First-principles data

potassium copper oxide KCuO2 (C2/m) | GGA-PBEsol | volume: 14.6 Å3/atom [experiment: KCuO2 (Cmcm): volume 17.39 Å³/atom (diffraction)]
Ru-Ag-Pt compound RuAgPt2 (P3m1) | SevenNet-0 (machine-learned potential) | lowest optical-branch frequency at the BZ center (negative for an imaginary mode): 25.56 1/cm
HfVCSi (P4/mmm), constrained to the HfZrCSi lattice | LDA | electronic DOS in a window of about ±0.2 eV centered on the Fermi energy: 0.791 states/eV per atom | mean Fermi speed: 2.659 10⁵ m/s | largest on-site spin moment: 0.000 μB
ordered Sc0.5Al0.5N (R-3m), -0.8% equibiaxial strain in (0001) | GLLB-SC | electron effective mass: 0.42 mₑ
tantalum vanadium carbide TaVC (P3m1) | PET-MAD-S 1.6 (machine-learned potential) | elastic modulus C44: 77.37 GPa | Poisson's ratio (Voigt–Reuss–Hill average): 0.275 | aggregate compressional wave velocity VP: 5.896 km/s | polycrystalline transverse sound velocity: 3.284 km/s | Debye temperature from elastic constants: 470.8 K
ordered Sc0.75Al0.25N (P-6m2) | PET-MAD-S 1.6 (machine-learned potential) | directionally averaged lattice thermal conductivity κL at room temperature: 26.10 W/mK | basal-plane (⊥ c) lattice thermal conductivity at room temperature: 18.63 W/mK | κL along the c axis at room temperature: 41.03 W/mK | lattice thermal conductivity (κxx + κyy + κzz)/3 at room temperature with one isotope per element: 26.10 W/mK
BaCO3 (R3m), +1.5% axial strain in the [0001] direction | PBE+D3(BJ) (remark: doubtful) | direction-averaged hole mass mh (harmonic mean): 2.553 mₑ
antifluorite K2Se, at p = 3 GPa | GGA-PBEsol | Poisson's ratio (Voigt–Reuss–Hill average): 0.374 | aggregate compressional wave velocity VP: 3.898 km/s | polycrystalline transverse sound velocity: 1.748 km/s | Debye temperature from elastic constants: 184.5 K
cristobalite-type BPO4, at p = 3 GPa | PBE+D3(BJ) | electron effective mass: 0.64 mₑ
TiAl3-type NbGa3 | PET-OMat-S (machine-learned potential) | heat of formation: -0.29 eV atom⁻¹
α-GeTe (R3m) | B3LYP | calculated bandgap: 1.13 eV [experiment: optical gap 0.8 eV (crystalline, approximate absorption edge, probably Burstein-shifted above the true gap)]
Ni-Ag-Ru compound NiAgRu2 (P4/mmm) | GGA-PBEsol | electronic DOS in a window of about ±0.2 eV centered on the Fermi energy: 1.292 states/eV per atom | mean Fermi speed: 3.171 10⁵ m/s | G_VRH: 86.78 GPa | E_VRH: 232.5 GPa | elastic modulus C11: 346.9 GPa | elastic modulus C12: 214.4 GPa
NiAs-type NiTe (P63/mmc) | PET-OMat-S (machine-learned potential) (remark: without LO-TO splitting) | top zone-centre optical mode: 190 1/cm
chalcopyrite CuInTe2, at p = 6 GPa | PBEsol0 | calculated bandgap: 1.50 eV [experiment: CuInTe2 (I-42d) at ambient pressure: band gap 0.95 eV]
calcium fluoride CaF2 (Fm-3m), -1% equibiaxial strain in (001) | TPSS | electron effective mass: 0.56 mₑ
tin oxide SnO2 (I-42d) | GGA-PBEsol | volume: 22.0 Å3/atom [experiment: SnO2 (P42/mnm): volume 11.91 Å³/atom (diffraction)]
Ni-Cu-Al compound NiCuAl (P3m1) | LDA | calculated bandgap: 0.00 eV
TiMo (Pm-3m) | EAM (force field) (remark: without LO-TO splitting) | top zone-centre optical mode: 247 1/cm
3R-CaSi2 (R-3m) | r²SCAN (remark: doubtful) | phonon-limited basal-plane resistivity at room temperature: 49.86 μΩ cm | c-axis resistivity due to electron-phonon scattering at room temperature: 33.18 μΩ cm | electron-phonon coupling parameter: 0.156 | electron mean free path at room temperature: 15.19 nm [experiment: resistivity 33.2 μΩ cm (3-layer polytype, polycrystal, 273 K)]
c-BN, +3% axial strain in the [110] direction | GFN1-xTB (tight binding) | strain-induced change in total energy: 13.29 meV per atom | uniaxial stress σ (positive in tension): 23.55 GPa
ScInN2 (R-3m), +2.4% biaxial strain in the (10-10) plane | GGA-PBEsol | aggregate compressional wave velocity VP: 6.784 km/s | polycrystalline transverse sound velocity: 3.859 km/s | Debye temperature from elastic constants: 553.8 K
lanthanum rhodium silicide LaRh2Si2 (I4/mmm) | r²SCAN | ρλ along the c-axis: 11.00 10⁻¹⁶ Ω m²
AlB2N3 (I-4m2), (100) biaxial strain, ε∥ = +1%, ε⊥ = 0 | GGA-PBEsol (remark: doubtful) | direction-averaged hole mass mh (harmonic mean): 0.780 mₑ
SrCdSi (P-6m2) | GGA-PBEsol | electrical resistivity at 300 K: 59.2 μΩ cm